| formula | space group | system | theory | remark | result | lab value |
|---|---|---|---|---|---|---|
| SiO2 | Cc | +1% uniaxial strain along [010] | PBE | - | lattice parameter a 5.106 angstrom; unit cell dimension b 8.887 angstrom; c lattice constant 8.446 angstrom; crystallographic density Dx 2.083 g cm⁻³; average nearest-neighbour interatomic distance 1.622 angstrom; shortest O–neighbor distance in the first coordination shell 1.618 angstrom | SiO2 (Cc): a = 18.54, b = 4.99, c = 23.83 Å (X-ray diffraction, on the paper's own axes); unstrained SiO2 (low tridymite (monoclinic), Cc): density 2.26 g/cm³ |
| SrTl | Pm-3m, cubic | biaxially strained by +2.4% in the (001) plane | PW91 | - | volume per atom 35.3 Å³/atom | unstrained SrTl (Pm-3m): volume 32.58 Å³/atom (diffraction) |
| MgAg2Al | Fm-3m, cubic | - | vdW-DF-C09 | - | mean density of states in a window of roughly ±0.2 eV centred on EF 0.205 states/eV per atom; average band velocity magnitude at EF 13.53 10⁵ m/s; G_VRH 37.60 GPa; VRH Young's modulus 99.27 GPa; single-crystal elastic constant C11 111.8 GPa; single-crystal elastic constant C12 81.99 GPa | - |
| AuGaO2 | R3m, rhombohedral | - | rev-vdW-DF2 | - | formation energy from the elements -0.80 eV/atom | - |
| SnSi2O6 | C222, orthorhombic | biaxially strained by -1.5% in the (100) plane | PBE | - | electron effective mass 0.64 m_e | - |
| GeSi7 | P-43m, cubic | - | GFN1-xTB (tight binding) | - | G_VRH 44.78 GPa; VRH Young's modulus 113.7 GPa; single-crystal elastic constant C11 126.0 GPa; single-crystal elastic constant C12 59.97 GPa; single-crystal elastic constant C44 54.93 GPa | - |
| NiCuAl2 | P4/mmm, tetragonal | - | PET-OMAD-S (machine-learned potential) | - | lowest zone-center optical phonon frequency (negative if imaginary) 150.6 cm^-1 | - |
| BeY3PS4 | P-43m, cubic | biaxially strained by -4.5% in the (001) plane | PBE | - | crystallographic density Dx 3.707 g cm⁻³; average nearest-neighbour interatomic distance 2.348 angstrom; shortest S–neighbor distance in the first coordination shell 2.037 angstrom; d_max from S to its first coordination shell 2.037 angstrom; εzz (z normal to the (001) plane) 5.497 % | - |
| InSc4AlSb6 | Cm, monoclinic | - | PET-OMAD-S (machine-learned potential) | without LO-TO splitting | highest optical phonon frequency at Γ 283 cm^-1 | - |
| Y2TiSiO7 | Cm, monoclinic | - | BLYP+U | - | calculated Eg (direct) 4.787 eV | - |
| tantalum carbide | F-43m, cubic | - | PBEsol | - | single-crystal elastic constant C44 85.55 GPa; Poisson's ratio (Voigt–Reuss–Hill average) 0.347; longitudinal acoustic velocity (polycrystalline average) 5.434 km/s; vt (polycrystal) 2.631 km/s; Debye temperature from elastic constants 367.1 K | TaC (Fm-3m): Debye temperature 573 K (from elastic constants, per gram-atom of alloy); TaC (face centered cubic, Fm-3m): Poisson's ratio 0.24 |
| Ta3WC4 | R-3m, rhombohedral | -2% uniaxial deformation along [0001] | PBEsol | - | lattice parameter a 3.145 angstrom; c lattice constant 29.97 angstrom; crystallographic density Dx 15.04 g cm⁻³; average nearest-neighbour interatomic distance 2.197 angstrom; shortest Ta–neighbor distance in the first coordination shell 2.204 angstrom; d_max from Ta to its first coordination shell 2.216 angstrom | - |
| MgZnO2 | R3m | at 2 GPa | HSE06@PBE | - | calculated band gap Eg 3.51 eV | Mg0.5Zn0.5O (alloy): band gap 4.5 eV (film) |
| hcp Ag | P63/mmc | - | PBEsol | without LO-TO splitting | highest optical phonon frequency at Γ 173 cm^-1 | - |
| KMgScH6 | P-6m2, hexagonal | - | MACE-MPA-0 (machine-learned potential) | without LO-TO splitting | highest optical phonon frequency at Γ 1252 cm^-1 | - |
| CoPt2Ni | Pmmm, orthorhombic | - | PBE | - | net magnetic moment μ 0.81 μ_B/atom | - |
| PdFeCo | I4mm | - | PBE | - | crystallographic density Dx 9.424 g cm⁻³; average nearest-neighbour interatomic distance 2.479 angstrom | - |
| SrSn2As2 | R-3m, rhombohedral | biaxially strained by -0.8% in the (0001) plane | PBEsol | without LO-TO splitting | highest optical phonon frequency at Γ 192 cm^-1 | - |
| CaTiO2Te | P3m1, trigonal | - | PBE | - | calculated band gap Eg 0.00 eV | - |
| Ta | Im-3m | - | optB88-vdW | - | volume per atom 18.1 Å³/atom | volume 18.06 Å³/atom (diffraction) |
| SnMoSe4 | - | freestanding sheet, cell parameters taken from SnMoS4 | PBEsol | - | mean density of states in a window of roughly ±0.2 eV centred on EF 0.380 states/eV per atom | - |
| ScIn3O6 | P-3m1, trigonal | -1.6% uniaxial deformation along [11-20] | PBE | - | average transverse strain 0.639 % | - |
| zinc-blende boron phosphide | F-43m, cubic | - | GW (G0W0@PBE) | - | calculated Eg (direct) 4.275 eV | BP (F-43m): smallest direct gap 4.25 eV (film, photo- and electroreflectance) |
| NaNbS2 | P6_3/mmc, hexagonal | biaxially strained by -2.4% in the (10-10) plane | PET-MAD-S 1.6 (machine-learned potential) | - | lowest zone-center optical phonon frequency (negative if imaginary) 60.59 cm^-1 | - |
| CaTl2Si2 | P4mm, tetragonal | biaxially strained by +0.5% in the (110) plane | PBE | doubtful | mean density of states in a window of roughly ±0.2 eV centred on EF 0.271 states/eV per atom | - |
| YSc2InN4 | P2/m, monoclinic | +1% strain along [001], no Poisson relaxation | PBE | - | harmonic mean of the directional hole effective masses 0.413 m_e; energy difference ΔE with respect to the unstrained lattice 1.232 meV per atom; uniaxial stress (+ tensile, − compressive) 3.329 GPa | - |
| SnPbSi14 | P-42m, tetragonal | - | LDA | - | volume per atom 21.4 Å³/atom | - |
| MoReTe4 | P-6m2 | - | PBE | - | mean density of states in a window of roughly ±0.2 eV centred on EF 0.668 states/eV per atom | - |
| sodium aluminate | Fd-3m, cubic | - | PET-OMAD-S (machine-learned potential) | - | volume per atom 15.8 Å³/atom | - |
| Au5CoSn6 | P-3m1, trigonal | - | SevenNet-0 (machine-learned potential) | - | volume per atom 22.6 Å³/atom | - |
| TbMn6Sn4Ge2 | P6/mmm, hexagonal | - | PBE | - | formation energy from the elements -0.21 eV/atom | - |
| TaVN2 | Imm2, orthorhombic | - | PBE | - | lowest zone-center optical phonon frequency (negative if imaginary) 166.2 cm^-1 | - |